Task: estimate the r2SCAN result for caesium nickel chloride [P6₃/mmc].
Answer: average volume per atom 26.9 Å3/atom
Experimentally, CsNiCl3 (P63/mmc) has a volume of 25.93 Å³/atom (100 K, diffraction).

Q: What does r²SCAN+U give for NiMnAl₂O₆ [R3]?
A: The average volume per atom is 9.0 Å3/atom.

Task: estimate the PBE result for WC-type chromium monocarbide (no spin).
Answer: average volume per atom 8.3 Å3/atom

Q: What does r²SCAN+rVV10 give for KAsF₄ [C2]?
A: The average volume per atom is 16.1 Å3/atom.

Q: What does r2SCAN give for Ti₂CrC₂N [P3̄m1]?
A: The average volume per atom is 9.5 Å3/atom.

Task: estimate the r2SCAN result for Ba₂YF₇ [P2₁].
Answer: average volume per atom 17.3 Å3/atom

Q: What does r2SCAN give for YCo₂Si₂ [I4/mmm] (no spin)?
A: The average volume per atom is 14.4 Å3/atom.

Q: What does r²SCAN+rVV10 give for RbTlPb₂F₆ [Pmc2₁]?
A: The average volume per atom is 19.1 Å3/atom.

Task: estimate the r²SCAN+rVV10 result for radium telluride [P6₃/mmc].
Answer: average volume per atom 57.6 Å3/atom

Task: estimate the r2SCAN result for Li₃Cu₂O₄ [C2/m].
Answer: average volume per atom 9.6 Å3/atom
Experimentally, it has a volume of 9.74 Å³/atom (diffraction).

Q: What does r²SCANh give for tuite (tricalcium orthophosphate)?
A: The average volume per atom is 11.3 Å3/atom.
In the lab, Ca3(PO4)2 (R-3m) shows a volume of 11.42 Å³/atom (diffraction).

Task: estimate the r2SCAN result for CaLu₂HfO₆ [Pc] (no spin).
Answer: average volume per atom 12.9 Å3/atom

Q: What does PBE give for CoAlF₆ [Fm3̄m] (no spin)?
A: The average volume per atom is 12.4 Å3/atom.

Task: estimate the r2SCAN result for BaZn₂Bi₂ [P4/nmm].
Answer: average volume per atom 28.8 Å3/atom

Task: estimate the PBEsol result for Ti3Ta2N6 [C2/m].
Answer: average volume per atom 10.3 Å3/atom

Task: estimate the r²SCAN+U result for CaNi₃Mn₄O₁₂ [Im3̄].
Answer: average volume per atom 9.4 Å3/atom